[MACE-MPA-0 (machine-learned potential)] tetragonal iron distannide (space group P4/mmm): V/N = 20.5 Å3/atom; vs expt.: FeSn2 (I4/mcm): volume 18.92 Å³/atom (295 K, diffraction)
[SevenNet-0+D3(BJ) (machine-learned potential)] tetragonal HfO6SnSr2 (space group I4/m), ε_[110] = +2%, uniaxial: V/N = 13.7 Å3/atom
[AM05] trigonal Ga2NiZn (space group P-3m1): V/N = 15.4 Å3/atom
[PBEsol] orthorhombic AlAuO6Ti2 (space group Pmm2): V/N = 13.6 Å3/atom
[MACE-MPA-0 (machine-learned potential)] Zr3Nb2O10 (space group C2/m): V/N = 11.1 Å3/atom
[GFN1-xTB (tight binding)] rhombohedral ordered Ga1.5Al0.5O3 (space group R-3): V/N = 10.3 Å3/atom
[PBE] orthorhombic ordered AlP0.5As0.25Sb0.25 (space group Pmm2), at p = 6 GPa: V/N = 21.9 Å3/atom
[GFN1-xTB (tight binding)] orthorhombic ordered MoS1.5Se0.5 (space group Imm2), under biaxial strain of +3% in the (001) plane (remark: doubtful: it relaxed to a cell whose proportions differ from the given one's by over 8%): V/N = 19.4 Å3/atom
[LDA] monoclinic ordered Sn0.25Ge1.75C (space group Cm): V/N = 15.3 Å3/atom
[RPBE] cubic GaLi (space group Fd-3m): V/N = 16.1 Å3/atom; vs expt.: volume 14.54 Å³/atom (diffraction)
[PET-OMat-S (machine-learned potential)] hexagonal Co6TaW (space group P-6m2), ε_[0001] = -3%, uniaxial: V/N = 11.6 Å3/atom
[GFN1-xTB (tight binding)] SiGe (space group P63/mmc): V/N = 18.6 Å3/atom
[PBEsol] AuIn2 (space group Fm-3m): V/N = 23.1 Å3/atom; vs expt.: volume 22.91 Å³/atom (diffraction)
[PBE] Al8P7As (space group R3m): V/N = 21.2 Å3/atom
[SevenNet-l3i5 (machine-learned potential)] orthorhombic GeSb2Se2Te2 (space group Imm2): V/N = 30.0 Å3/atom
[PBE+D3] tetragonal CuIMgP (space group P4/mmm): V/N = 21.0 Å3/atom
[r2SCAN] A15 Nb3Pt (space group Pm-3n), under biaxial strain of -1% in the (001) plane: V/N = 17.0 Å3/atom; vs expt.: unstrained Nb3Pt (Pm-3n): volume 17.13 Å³/atom (diffraction)
[PBEsol] corundum-type Ti2O3 (space group R-3c): V/N = 10.2 Å3/atom; vs expt.: volume 10.53 Å³/atom (diffraction)
[optB88-vdW] cubic AuNi2Sn (space group Fm-3m): V/N = 15.0 Å3/atom
[PBEsol] trigonal As2Cd2Sr (space group P-3m1): V/N = 25.1 Å3/atom
[PET-OMAD-S (machine-learned potential)] ZrO2 (space group Pca21), -0.5% biaxial strain in the (001) plane: V/N = 11.1 Å3/atom; vs expt.: unstrained ZrO2 (Pca21): volume 11.28 Å³/atom (diffraction)
[PBEsol] tetragonal lutetium tantalate (space group P-4m2), at p = 3 GPa: V/N = 10.7 Å3/atom; vs expt.: LuTaO4 (P2/c) at ambient pressure: volume 11.92 Å³/atom (diffraction)
[PBE] cubic Co12InNi10Si6 (space group F-43m): V/N = 11.9 Å3/atom
[r2SCAN+D3(BJ)] Hf2TiS6 (space group P-3m1): V/N = 21.2 Å3/atom
[PBEsol] orthorhombic distrontium cuprate (space group Immm): V/N = 14.3 Å3/atom; vs expt.: volume 14.54 Å³/atom (diffraction)
[PET-OMat-S (machine-learned potential)] Cd2STe (space group P3m1): V/N = 31.0 Å3/atom
[r2SCAN+D4] indium antimonide: V/N = 34.8 Å3/atom; vs expt.: volume 33.98 Å³/atom (diffraction)
[PBE] monoclinic N2OTi2 (space group Cc): V/N = 10.6 Å3/atom
[PET-OMAD-S (machine-learned potential)] triclinic ordered YGaAl0.5In0.5N3 (space group P1): V/N = 13.6 Å3/atom
[MACE-MPA-0 (machine-learned potential)] orthorhombic O6Pb2SnZr (space group Amm2): V/N = 14.8 Å3/atom
[PBEsol] monoclinic AlInO3 (space group C2/m): V/N = 11.1 Å3/atom
[PBE] gold: V/N = 17.9 Å3/atom; vs expt.: volume 16.96 Å³/atom (diffraction)